First-principles data

C3La2W2 in P2_1/c, no. 14 was studied in DFT-r2SCAN, where its theoretical band gap equals 0.00 eV.
Within DFT-HSE06, Fe2IrV in P4/mmm, no. 123 is found to have a theoretical band gap of 0.00 eV.
Within DFT-HSE06, Li2BiS3 in P-1 is found to have a theoretical band gap of 2.02 eV.
K3LiO9Pu2 in P-3m1, no. 164 was studied in DFT-HSE06, where its theoretical band gap equals 2.71 eV.
Within DFT-r2SCAN, Al4Ga2Zn in P2_1/m, no. 11 is found to have a theoretical band gap of 0.00 eV.
CoF6MgSn in P312, no. 149 was studied in DFT-HSE06, where its theoretical band gap equals 4.78 eV.
B2O6Rb2Th in R-3m, no. 166 was studied in DFT-HSE06, where its theoretical band gap equals 5.70 eV.
Within DFT-HSE06, F8Li2YZr in I-4, no. 82 is found to have a theoretical band gap of 2.73 eV.
BiCsRb2 in Fm-3m, no. 225 was studied in DFT-HSE06, where its theoretical band gap equals 0.94 eV.
CsF6LiPb in P312, no. 149 was studied in DFT-HSE06, where its theoretical band gap equals 5.61 eV.
Br8In2NpSr in P2/m, no. 10 was studied in r²SCAN+rVV10, where its theoretical band gap equals 0.70 eV.
Within GW (G₀W₀@r²SCAN), BiSbTe3 in R3m is found to have a theoretical band gap of 0.66 eV.
K3Sc3NpS8 in R-3m was studied in DFT-HSE06, where its theoretical band gap equals 2.84 eV.
CaLaO2I in P21/m was studied in r²SCAN+rVV10, where its theoretical band gap equals 4.30 eV.
Within DFT-HSE06, CsF6HgRb in P3m1, no. 156 is found to have a theoretical band gap of 2.55 eV.
Within GW (G₀W₀@r²SCAN), ordered Ga1.5Al0.5O3 in P-1, no. 2 is found to have a theoretical band gap of 5.54 eV. Measurements on Ga1.5Al0.5O3 (alloy, monoclinic beta, C2/m) find a band gap of 5.15 eV (film, XPS energy loss onset).